Simulation summary

Compound & Space group & Case & measured & Theory & Remark & Result \\
\hline
Y4Pd4GaBi & P4/m & - & - & PET-OMAD-S (machine-learned potential) & - & lowest zone-center optical phonon frequency (negative if imaginary) 56.54 cm^-1 \\
InBN2 & P-6m2 & - & - & rVV10 & - & density 4.063 g/cm3; mean nearest-neighbour distance 1.887 Å; unit-cell parameter a 3.269 Å; average distance from the In site to its 3 nearest neighbors 1.887 Å \\
Sr2TiPbO6 & I4/m & - & - & DFT-PBE & doubtful & directionally averaged hole effective mass (harmonic mean) 2.309 m0 \\
Ti5Pt5Ge3Si2 & R3m & +2.4% biaxial strain in the (0001) plane & - & DFT-PBEsol & - & electron effective mass 0.57 m0 \\
WMoCo3Ru3 & P-6m2 & at 10 GPa & - & DFT-PBE & - & theoretical electronic band gap 0.00 eV \\
HfGeO4 & Cmmm & - & - & DFT (LDA) & - & formation enthalpy -2.86 eV/atom \\
Zn2GaAl3O8 & Cm & +3% uniaxial strain along [010], other dimensions held & - & DFT-PBEsol & - & electron effective mass 0.29 m0 \\
In2GaTlTe6 & P-6m2 & - & - & HSEsol & - & theoretical electronic band gap 0.00 eV \\
ordered Ge0.2Si0.8C & I-4m2 & on the lattice of SnSi4C5 & - & DFT-PBEsol & - & directionally averaged hole effective mass (harmonic mean) 0.454 m0 \\
Hg2MgTe3 & Imm2 & - & - & PET-OMat-S (machine-learned potential) & without LO-TO splitting & maximum zone-center phonon frequency (no LO-TO splitting) 234 cm^-1 \\
Co3Fe & Pm-3m & - & - & DFT-PBEsol & - & magnetization M 1.85 μ_B/atom \\
Sr2HfTiO6 & P4/mmm & at 5 GPa & - & DFT-PBE & doubtful & directionally averaged hole effective mass (harmonic mean) 1.276 m0 \\
NaTlIn2C2 & P-6m2 & - & - & DFT-PBEsol & - & compression modulus 51 GPa \\
CuAu-ordered AISe & P-4m2 & +3% biaxial strain in the (110) plane, other dimensions held & - & MACE-MPA-0+D3(BJ) (machine-learned potential) & - & lowest zone-center optical phonon frequency (negative if imaginary) 33.16 cm^-1 \\
TiSiO4 (titanium orthosilicate) & P2 & +3% biaxial strain in the (010) plane & - & PBEsol0 & - & theoretical minimum direct energy gap 5.995 eV \\
Zr2W2C3 & R3m & -0.5% biaxial strain in the (0001) plane & - & PET-OMat-S (machine-learned potential) & - & volume per atom 12.8 Å3/atom \\
GePbCSn & P-4m2 & -2.4% biaxial strain in the (001) plane & - & PET-OMAD-S (machine-learned potential) & - & volume per atom 22.4 Å3/atom \\
Ti2Se2STe & P3m1 & at 8 GPa & - & PBE+D3(BJ) & - & ΔV/V_0 -12.43 % \\
ordered Hf0.25Zr0.75N & Cmmm & -0.8% biaxial strain in the (010) plane & - & DFT-PBEsol & - & DOS near E_F (about ±0.2 eV) 0.315 states/eV per atom; strain energy 3.188 meV per atom; half-trace of the in-plane stress tensor (compression negative) -5.695 GPa \\
CuTe (cupric telluride) & Fm-3m & - & - & r2SCAN+D3(BJ) & doubtful & energy per atom referenced to the Pmmn structure 69.87 meV per atom \\
anatase TiO2 & I41/amd & +2.4% biaxial strain in the (001) plane, other dimensions held & - & MACE-MPA-0 (machine-learned potential) & - & strain energy 17.80 meV per atom; half-trace of the in-plane stress tensor (compression negative) 9.446 GPa \\
bcc elemental iron & Im-3m & - & saturation moment per atom 2.2 μB (bcc) & DFT-r2SCAN & - & magnetization M 2.62 μ_B/atom \\
Mo6PtAl & Pm-3 & -1% uniaxial strain along [001] & - & DFT-PBE & doubtful & DOS near E_F (about ±0.2 eV) 0.610 states/eV per atom \\
Na4Mg2SeS3 & Fmm2 & +4.5% uniaxial strain along [010] & - & DFT-PBEsol & - & strain energy 5.957 meV per atom; applied uniaxial stress (σ > 0 for tension) 1.810 GPa \\
Cd4Mg4Te7Se & P3m1 & - & - & DFT-PBEsol & - & electron effective mass 0.11 m0 \\
CrPd3Co2O6 & C2/m & -0.75% biaxial strain in the (001) plane & - & PET-OMat-S (machine-learned potential) & - & strain energy 1.130 meV per atom; half-trace of the in-plane stress tensor (compression negative) -2.259 GPa \\
Dy3CoBi5 & P63/mcm & - & - & DFT-PBE & - & unit-cell parameter a 9.252 Å; c lattice constant 6.565 Å \\
osbornite (titanium(III) nitride) & - & -2% uniaxial strain along [001] & - & GFN1-xTB (tight binding) & without LO-TO splitting & maximum zone-center phonon frequency (no LO-TO splitting) 342 cm^-1 \\
Ca2NH (dicalcium nitride hydride) & P-3m1 & +3% shear strain between [11-20] and [1-100] & - & PW91 & - & strain energy 2.134 meV per atom; tangential stress 1.379 GPa \\
LaLuO3 (lanthanum lutetium oxide) & P21/m & +2.4% biaxial strain in the (100) plane & unstrained LaLuO3 (perovskite, Pnma): optical gap 5.6 eV & HSE06@PBE & - & theoretical electronic band gap 5.74 eV \\
rutile-type nickelous fluoride & - & - & a = 4.65, c = 3.084 Å (diffraction), density 4.7 g/cm³ (298 K) & DFT-r2SCAN & - & unit-cell parameter a 4.644 Å; c lattice constant 3.063 Å; density 4.861 g/cm3; mean nearest-neighbour distance 1.989 Å \\
Li2RhAlO4 & P-3m1 & - & - & MACE-MPA-0 (machine-learned potential) & without LO-TO splitting & maximum zone-center phonon frequency (no LO-TO splitting) 871 cm^-1 \\